{"formula": "CsK3H4", "sg": "I4/mmm", "xc": "DFT (r2SCAN)", "frequency of the lowest Γ-point optical mode (negative values denote imaginary frequencies) [cm-1]": 54.97, "orientationally averaged electronic relative permittivity εr,∞": 2.672, "n∞ (orientational average)": 1.635, "birefringence n∥ − n⊥ relative to the optic axis": -0.008}
{"formula": "wurtzite Si0.5Ge0.5", "measured": "Si0.5Ge0.5 (diamond-type random alloy, Fd-3m): highest zone-centre phonon 490 cm⁻¹ (film, 300 K, Raman scattering)", "xc": "DFT (r2SCAN)", "remark": "without LO-TO splitting", "highest-frequency Γ mode without LO–TO splitting [cm-1]": 413}
{"formula": "Al9MoNb2", "sg": "Fmmm, #69", "xc": "BEEF-vdW", "calculated energy gap [eV]": 0.00}
{"formula": "GaAl2As3", "sg": "R3, #146", "xc": "DFT (r2SCAN)", "directionally averaged hole effective mass (harmonic mean) [m0]": 0.260}